First-principles data

Task: estimate the DFT (r2SCAN) result for LiAl3V2S8 (Imm2, no. 44) (remark: the magnetic order is undecided).
Answer: largest site-resolved magnetic moment 1.69 μ_B, J_s 0.19 T and energy of the lowest non-ferromagnetic order relative to the ferromagnetic state 1 meV per magnetic atom

Q: What does DFT (r2SCAN) give for InNbO2F (P4mm, no. 99)?
A: The largest site-resolved magnetic moment is 0.48 μ_B, the J_s is 0.00 T, the absolute spin polarisation at the Fermi level is 0.00 % and the energy of the lowest non-ferromagnetic order relative to the ferromagnetic state is -16.7 meV per magnetic atom.

Task: estimate the r²SCAN+U result for Mn2Ti3GeO12 (C2/m).
Answer: largest site-resolved magnetic moment 2.61 μ_B, J_s 0.00 T and energy of the lowest non-ferromagnetic order relative to the ferromagnetic state -4 meV per magnetic atom

Task: estimate the DFT (r2SCAN) result for Sr2TaO4 (I4/mmm, no. 139).
Answer: largest site-resolved magnetic moment 0.22 μ_B, J_s 0.00 T, absolute spin polarisation at the Fermi level 0.00 % and energy of the lowest non-ferromagnetic order relative to the ferromagnetic state -15 meV per magnetic atom

Q: What does DFT (r2SCAN) give for Li2Mn(CO3)F2 (Pbam, no. 55)?
A: The largest site-resolved magnetic moment is 4.17 μ_B, the J_s is 0.00 T and the energy of the lowest non-ferromagnetic order relative to the ferromagnetic state is -4 meV per magnetic atom.

Q: What does r²SCAN+U give for Co3Mn5O16 (Cm)?
A: The largest site-resolved magnetic moment is 2.66 μ_B, the J_s is 0.10 T and the energy of the lowest non-ferromagnetic order relative to the ferromagnetic state is -6 meV per magnetic atom.

Task: estimate the DFT-PBEsol result for NiMn5N5 (P4/mmm, no. 123).
Answer: largest site-resolved magnetic moment 2.67 μ_B, J_s 0.00 T, absolute spin polarisation at the Fermi level 0.00 % and energy of the lowest non-ferromagnetic order relative to the ferromagnetic state -43 meV per magnetic atom

Q: What does DFT (r2SCAN) give for Co5Pt (R-3m)?
A: The largest site-resolved magnetic moment is 2.02 μ_B, the J_s is 1.62 T, the absolute spin polarisation at the Fermi level is 65 % and the energy of the lowest non-ferromagnetic order relative to the ferromagnetic state is 78 meV per magnetic atom.

Task: estimate the r²SCAN+U result for Cu3Pt2O5 (P42/m, no. 84).
Answer: largest site-resolved magnetic moment 0.64 μ_B, J_s 0.00 T and energy of the lowest non-ferromagnetic order relative to the ferromagnetic state -22.1 meV per magnetic atom

Q: What does r²SCAN+U+rVV10 give for NiGaAlO4 (P4122)?
A: The largest site-resolved magnetic moment is 1.68 μ_B, the J_s is 0.00 T and the energy of the lowest non-ferromagnetic order relative to the ferromagnetic state is -3 meV per magnetic atom.

Q: What does DFT (r2SCAN) give for FeWO4 (P2/c, no. 13)?
A: The largest site-resolved magnetic moment is 3.50 μ_B, the J_s is 0.63 T, the absolute spin polarisation at the Fermi level is 100 % and the energy of the lowest non-ferromagnetic order relative to the ferromagnetic state is 5 meV per magnetic atom.
As measured, FeWO4 (P2/c) has an ordered moment of 4.75 μB (for Fe, at 30 K, by neutron diffraction, on a powder).

Q: What does r²SCAN+U+rVV10 give for VWCl6 (P-31m) (remark: the magnetic order is undecided)?
A: The largest site-resolved magnetic moment is 1.89 μ_B and the J_s is 0.00 T.